Calculated properties

Formula, Symmetry, System, Functional, Result, measured
ZrFeAs, P-62m, compare: mixture, DFT-LDA, volume in the local-density approximation 14.41 Å3/atom; E_f (LDA) -0.818 eV atom⁻¹; LDA max. site moment 0.00 μ_B, -
PbMo6S8, R-3, compare: mixture, DFT-LDA, volume in the local-density approximation 17.75 Å3/atom; E_f (LDA) -0.797 eV atom⁻¹; LDA max. site moment 0.00 μ_B, volume = 18.63 Å³/atom (diffraction)
Th2N2Te, P-3m1, compare: structure, DFT-LDA, volume in the local-density approximation 20.92 Å3/atom; E_f (LDA) -1.933 eV atom⁻¹, Th2N2Te (I4/mmm): volume = 21.81 Å³/atom (diffraction)
TiNiGe, Pnma, compare: structure, DFT-LDA, volume in the local-density approximation 13.10 Å3/atom; E_f (LDA) -0.767 eV atom⁻¹, -